In experiments on SbF3 (Ama2), the volume is 16.76 Å³/atom (diffraction). SbF3 (Ama2) was studied in r2SCAN+D3(BJ), where its volume per atom equals 15.9 A^3/atom.
NaAgMgSnS4 (I-4) was studied in vdW-DF3-opt2, where its volume per atom equals 24.7 A^3/atom.
Within PBEsol, Ti<sub>4</sub>C<sub>3</sub>N (Pm-3m) is found to have a volume per atom of 9.7 A^3/atom.
When RbZn4P3 (P4/mmm) is measured, the volume is 20.74 Å³/atom (200 K, diffraction). Within PBEsol, RbZn4P3 (R-3m) is found to have a volume per atom of 20.0 A^3/atom.
Within r2SCAN+rVV10, Ba<sub>2</sub>Ir<sub>2</sub>RhAuB<sub>4</sub> (C222) is found to have a volume per atom of 17.5 A^3/atom.
Within r2SCAN+D4, MgBe<sub>2</sub>SeS<sub>2</sub> (Cc) (+2.4% uniaxial deformation along [001]) is found to have a volume per atom of 17.9 A^3/atom.
Within r2SCAN, SnPbTe<sub>2</sub> (P4/mmm) is found to have a volume per atom of 33.6 A^3/atom.
Within optB88-vdW, Na<sub>2</sub>CdGeSe<sub>4</sub> (I-42m) is found to have a volume per atom of 24.4 A^3/atom.